{"compound": "K2GeTe4", "space_group": "No. 14", "method": "an optimally tuned hybrid (PBE-based)", "tuned share of exact exchange at short range [%]": 39.2, "spread of the Wannier function that it's tuned on [Å²]": 3.02}
{"compound": "TiFeAs", "space_group": "P-62m", "method": "DFT (r2SCAN)", "net magnetic moment [μB/atom]": 0.00}
{"compound": "HfNiAg", "space_group": "I4mm", "method": "DFT (r2SCAN)", "shear modulus [GPa]": 57, "Young's modulus [GPa]": 152}
{"compound": "NiAs-type ScTe", "space_group": "No. 194", "method": "G₀W₀@r²SCAN", "lifetime of electrons at 2 eV by G0W0 [fs]": 1.52, "inelastic mean free path of electrons at 2 eV by G0W0 [nm]": 0.4, "inelastic mean free path of electrons at 5 eV by G0W0 [nm]": 0.6, "lifetime of holes at 2 eV by G0W0 [fs]": 15.9, "inelastic mean free path of holes at 2 eV by G0W0 [nm]": 7.2}
{"compound": "tetradymite-type Sb2Te2Se", "method": "QSGW", "least direct gap by QSGW [eV]": 0.44, "experiment": "band gap 0.34 eV (296 K, optical transmission)"}
{"compound": "HfZrN (hafnium zirconium nitride)", "space_group": "No. 156", "method": "DFT (r2SCAN)", "density [g/cm³]": 9.85, "energy above competing phases [meV/atom]": 20, "cohesive energy [eV/atom]": 6.96, "states at Fermi level [per eV per atom]": 0.82}
{"compound": "ScV2O6 (scandium vanadium oxide)", "space_group": "No. 8", "method": "hybrid DFT (HSE06)", "remark": "without scattering by spins", "lattice thermal conductivity along a at 300 K by the Boltzmann equation in HSE06 [W/(m K)]": 2.38, "lattice thermal conductivity along b at 300 K by the Boltzmann equation in HSE06 [W/(m K)]": 3.06, "lattice thermal conductivity along c at 300 K by the Boltzmann equation in HSE06 [W/(m K)]": 3.09, "mean lattice thermal conductivity with one isotope of each element at 300 K by the Boltzmann equation in HSE06 [W/(m K)]": 2.77, "lattice thermal conductivity in its best direction at 300 K by the Boltzmann equation in HSE06 [W/(m K)]": 3.49}
{"compound": "AlYCO", "space_group": "No. 186", "method": "hybrid DFT (HSE06)", "theoretical band gap [eV]": 2.19}
{"compound": "Cd-In-Pb compound CdIn2Pb3", "space_group": "No. 65", "method": "r²SCAN, with independent particles", "film's extinction coefficient k at 248 nm": 2.47, "film's refractive index n at 248 nm": 0.38}
{"compound": "Li-Ti-In compound Li3TiIn4", "space_group": "No. 123", "system": "(110) slab", "method": "DFT (r2SCAN)", "surface energy [J/m2]": 0.77}
{"compound": "chalcopyrite BeSiAs2", "system": "temperature: 300, mass of: Si, mass: 72.6", "method": "Boltzmann equation in r²SCAN+rVV10, with Si's mass set to 72.6", "share of the lattice thermal conductivity that is tunnelling between modes at 300 K by the Boltzmann equation in r2SCAN, with one element's mass changed [%]": 0.30, "share of the heat-carrying phonons' scattering that is by four-phonon collisions at 300 K by the Boltzmann equation in r2SCAN, with one element's mass changed [%]": 5.7, "free path beyond which half of the heat is carried at 300 K by the Boltzmann equation in r2SCAN, with one element's mass changed [nm]": 621.3, "lattice thermal conductivity along a at 300 K by the Boltzmann equation in r2SCAN, with one element's mass changed [W/(m K)]": 60.95, "lattice thermal conductivity along b at 300 K by the Boltzmann equation in r2SCAN, with one element's mass changed [W/(m K)]": 60.95, "lattice thermal conductivity along c at 300 K by the Boltzmann equation in r2SCAN, with one element's mass changed [W/(m K)]": 59.53}
{"compound": "clinoenstatite-type MgGeO3", "method": "Boltzmann equation in r²SCAN", "share of the lattice thermal conductivity that is tunnelling between modes at 300 K by the Boltzmann equation in r2SCAN [%]": 3.92, "ratio of the best direction's lattice thermal conductivity to the worst's at 300 K by the Boltzmann equation in r2SCAN": 1.83, "lattice thermal conductivity in r2SCAN at 300 K in the worst direction [W/(m K)]": 9.85, "mean width of the phonons, as a share of their frequency, at 300 K by the Boltzmann equation in r2SCAN [%]": 1.12, "mean lattice thermal conductivity at 300 K by the Boltzmann equation in r2SCAN [W/(m K)]": 12.72}
{"compound": "BaCuCl3", "space_group": "P21/c", "method": "hybrid DFT (HSE06)", "theoretical band gap [eV]": 4.48}
{"compound": "YAl3N4", "space_group": "Cm", "method": "Boltzmann equation in r²SCAN", "share of the lattice thermal conductivity that is tunnelling between modes at 300 K by the Boltzmann equation in r2SCAN [%]": 0.00, "ratio of the best direction's lattice thermal conductivity to the worst's at 300 K by the Boltzmann equation in r2SCAN": 2.26, "lattice thermal conductivity in its worst direction at 300 K by the Boltzmann equation in r2SCAN [W/(m K)]": 19.11, "mean width of the phonons, as a share of their frequency, in r2SCAN at 300 K [%]": 0.6, "mean lattice thermal conductivity at 300 K by the Boltzmann equation in r2SCAN [W/(m K)]": 28.43}
{"compound": "CuHg2AlS4 (copper mercury aluminum sulfide)", "space_group": "No. 82", "method": "hybrid DFT (HSE06)", "theoretical band gap [eV]": 1.38}
{"compound": "Zr3GaC (zirconium gallium carbide)", "space_group": "No. 221", "method": "G₀W₀@r²SCAN", "lifetime of electrons at 2 eV by G0W0 [fs]": 4.0, "inelastic mean free path of electrons at 2 eV by G0W0 [nm]": 1.68, "inelastic mean free path of electrons at 5 eV by G0W0 [nm]": 0.4, "lifetime of holes at 2 eV by G0W0 [fs]": 8.4, "inelastic mean free path of holes at 2 eV by G0W0 [nm]": 2.0}